lead zirconate titanate 50/50 in P4mm, -3% uniaxial strain along [001] / CHGNet 0.3.0+D3(BJ) (machine-learned potential) / strain energy Es: 3.871 meV/atom / applied uniaxial stress (σ > 0 for tension): -3.049 GPa
SrCaRu2O6 in Amm2, +1.6% uniaxial strain along [001] / GGA-PBEsol (remark: doubtful: the k-mesh, or the interpolation on it, may be too coarse) / density of states within about 0.2 eV of the Fermi energy: 0.696 states/eV per atom / DOS spin polarization near EF: 0.90 % / max. atomic spin moment ms: 0.130 μ_B
ScBiGa2O6 in R3 / GGA-PBE / bulk modulus B: 134 GPa
PdNi3Si4 in Pm, +2% uniaxial strain along [001], other dimensions held / GGA-PBE (remark: doubtful: the k-mesh, or the interpolation on it, may be too coarse) / density of states within about 0.2 eV of the Fermi energy: 0.310 states/eV per atom
MnP-type platinum monosilicide / GGA-PBE / cell volume per atom: 15 Å3/atom; vs experiment: volume 14.79 Å³/atom (diffraction)
Li2TaNbO6 in C2, +1.5% uniaxial strain along [010], other dimensions held / r²SCAN / theoretical electronic band gap: 4.1 eV
CsCl-type ZrRh / CHGNet 0.3.0 (machine-learned potential) / cell volume per atom: 18 Å3/atom; vs experiment: volume 17.89 Å³/atom (diffraction)
WMo3Se3Te5 in Pm, +1.5% biaxial strain in the (001) plane / r²SCAN+D3(BJ) / theoretical electronic band gap: 0.0 eV
K2NaCl3 in P-3m1, P-3m1 order with 17% unlike pairs / SevenNet-l3i5 (machine-learned potential) / formation energy from the elements: -1.9 eV/atom
AlB3N4 in Pmm2, at 8 GPa / HSE / theoretical electronic band gap: 3.4 eV
Co2Ag2AlSb in P3m1 / GGA-PBE / formation energy from the elements: 0.1 eV/atom
Sn3Ge in P-4m2 / GGA-PBE / density of states within about 0.2 eV of the Fermi energy: 0.095 states/eV per atom